DFT results

PBE+D3(BJ) gives zirconium(IV) chloride (No. 13) (-2% uniaxial strain along [100]) (remark: without LO-TO splitting) a highest Γ-point phonon frequency of 397 1/cm.
GGA-PBEsol gives Al5GaN6 (No. 156) a V/N of 10.6 Å³ per atom.
PBE+U gives HfNi2O4 (No. 4) a formation energy from the elements of -2.34 eV per atom.
r2SCAN meta-GGA predicts that Zr2WTiSi4 (Pm) (-0.8% uniaxial strain along [100]) has a near-Fermi-level density of states (DOS, window half-width ≈ 0.2 eV) of 0.481 states/eV per atom, a strain-induced change in total energy of 0.961 meV per atom and a uniaxial stress (tension positive) of -2.281 GPa.
PBE+rVV10L predicts that MoSTe (No. 160) (+1.5% biaxial strain in the (0001) plane) has a V/N of 21.8 Å³ per atom.
PET-OMAD-S (machine-learned potential) gives AuAgI2 (No. 156) a V/N of 33.0 Å³ per atom.
GGA-PBEsol predicts that SnGe (No. 186) has a ρ_calc of 5.567 g/cm³, an average nearest-neighbor distance of 2.643 Å, a length of lattice vector a of 4.311 Å, a cell length c of 7.092 Å and a shortest interatomic distance involving Sn of 2.643 Å.
In the lab, CrSe (P63/mmc) shows a volume of 17.97 Å³/atom (diffraction). PET-OMat-S (machine-learned potential) gives CrSe (F-43m) a V/N of 24.5 Å³ per atom.